Calculated properties

Ag₂In₂GeSe₆ [Cc] | LDA | E_f -0.30 eV/atom
Ni₃B [Pnma] | vdW-DF-cx | E_f -0.28 eV/atom; vs expt.: formation enthalpy = -0.23 eV/atom (orthorhombic, 298 K)
iridarsenite (IrAs₂) | GGA-PBEsol | E_f -0.49 eV/atom
Rh2VSn [I4/mmm] | GGA-PBEsol | E_f -0.42 eV/atom
Heusler LiPd2Ge [Fm-3m] | vdW-DF2 | E_f -0.49 eV/atom
LaB4 [P4/mbm] | revPBE | E_f -0.56 eV/atom
orthorhombic LaScO₃ | r²SCAN | E_f -3.81 eV/atom
Y₅Sn₃ [P6₃/mcm] | vdW-DF3-opt2 | E_f -0.81 eV/atom; vs expt.: formation enthalpy = -0.7545 eV/atom (calorimetry)
CrSb2 [Pnnm] | r2SCAN+D3 (remark: D3 may have made this false) | E_f -0.13 eV/atom
Zr₂Ag [I4/mmm] | PBE+D3 | E_f -0.12 eV/atom
C40 TaSi₂ | r2SCAN+rVV10 | E_f -0.49 eV/atom; vs expt.: formation enthalpy = -119.3 kJ/mol (298 K)
delta-NaAsSe₂ | PBE0 | E_f -0.61 eV/atom
BaAl₄Se₇ [Pc] | r²SCAN | E_f -1.29 eV/atom
Er₃Al₅O₁₂ [Ia-3d] | SCAN | E_f -3.63 eV/atom
FePS3 [C2/m] | HSE06+D3 (remark: D3 may have made this false) | E_f -0.61 eV/atom
Na2In2SiS6 [Cc] | rev-vdW-DF2 | E_f -0.88 eV/atom
TmAu₃ [Pmmn] | LDA | E_f -0.78 eV/atom
spinel Sn3N4 [Fd-3m] | PBE+D3 | E_f 0.12 eV/atom
columbite CaNb₂O₆ | r2SCAN+D3 | E_f -3.14 eV/atom; vs expt.: formation enthalpy = -2664 kJ/mol (powder, 298.15 K)
matlockite-type BaClF | B3LYP | E_f -3.58 eV/atom
Ba₃Bi₂TeO₉ [P-3c1] | HSE06+D3 | E_f -2.05 eV/atom
rock-salt KBr [Fm-3m] | LAK | E_f -2.00 eV/atom; vs expt.: formation enthalpy = -393.9 kJ/mol (compiled standard enthalpy)
rutile NiF2 [P42/mnm] | r2SCAN+D4 | E_f -2.27 eV/atom; vs expt.: formation enthalpy = -657 kJ/mol (tetragonal, 298 K)
Cu2O(SO4) [C2/m] | revTPSS | E_f -0.84 eV/atom; vs expt.: formation enthalpy = -223.8 kcal/mol, or -1.213 eV/atom (single crystal, 298 K)
AlB2-type VB₂ [P6/mmm] | BEEF-vdW | E_f -0.74 eV/atom; vs expt.: formation enthalpy = -203.8 kJ/mol (298.15 K)
La₃Ni [Pnma] | MACE-MPA-0 (a learned potential that was trained on PBE), at its own relaxed structure and not DFT's | E_f -0.20 eV/atom; vs expt.: formation enthalpy = -52.1 kJ/mol, or -0.135 eV/atom
spinel CdIn2O4 [Fd-3m] | RPBE | E_f -1.30 eV/atom
RbOs₂O₆ [Fd-3m] | vdW-DF2 | E_f -1.52 eV/atom
cubic Laves phase LaRu₂ | HSE06+D3 | E_f -0.14 eV/atom
Ta₄AlC₃ MAX phase | BLYP | E_f -0.52 eV/atom
CeSn₃ [Pm-3m] | vdW-DF3-opt2 | E_f -0.56 eV/atom; vs expt.: formation enthalpy = -234 kJ/mol (give or take 0.021, by direct calorimetry)
AlB2-type LuB2 [P6/mmm] | BLYP | E_f -0.62 eV/atom